{"compound": "Bi4Te3S3", "space_group": "Pmn21", "system": "+1.5% [010]/[100] shear strain", "experimental value": "unstrained Bi2Te1.5S1.5 (alloy, R-3m): band gap 0.2 eV (ARPES at 10-80 K)", "method": "HSE06+D3(BJ)", "calculated minimum vertical band gap [eV]": 1.252}
{"compound": "PNO2F6", "space_group": "Cmmm", "method": "HSE06+D3", "calculated band-gap energy [eV]": 5.34}
{"compound": "HfGe", "space_group": "P63/mmc", "system": "started as wurtzite", "method": "PBEsol", "remark": "doubtful", "mean carrier speed at the Fermi energy [10⁵ m/s]": 4.883}
{"compound": "Pt6CdAg3", "space_group": "Pm", "system": "(010) plane strained biaxially by +2.25%", "method": "HSE12s", "near-Fermi-level density of states (DOS, window half-width ≈ 0.2 eV) [states/eV per atom]": 0.423, "average in-plane normal stress (+ tensile, − compressive) [GPa]": 6.965}
{"compound": "NiAg3In2", "space_group": "P2/m", "method": "r2SCAN+rVV10", "near-Fermi-level density of states (DOS, window half-width ≈ 0.2 eV) [states/eV per atom]": 0.328}
{"compound": "Cs2NaInBr4", "space_group": "P2/m", "method": "SevenNet-l3i5 (machine-learned potential)", "polycrystalline shear modulus in the Voigt-Reuss-Hill approximation [GPa]": 6.01, "Hill Young's modulus E_H [GPa]": 15.60, "Poisson's ratio from the Hill-averaged bulk and shear moduli": 0.297, "longitudinal acoustic velocity (polycrystalline average) [km s⁻¹]": 2.397, "polycrystalline shear wave velocity [km s⁻¹]": 1.289, "Debye temperature Θ_D from the average sound velocity [K]": 123.8}
{"compound": "AgIn2SbS2", "space_group": "I-4m2", "method": "SOGGA11-X", "calculated minimum vertical band gap [eV]": 1.772}
{"compound": "TiTaCr4", "space_group": "F-43m", "method": "r2SCAN+rVV10", "near-Fermi-level density of states (DOS, window half-width ≈ 0.2 eV) [states/eV per atom]": 0.555}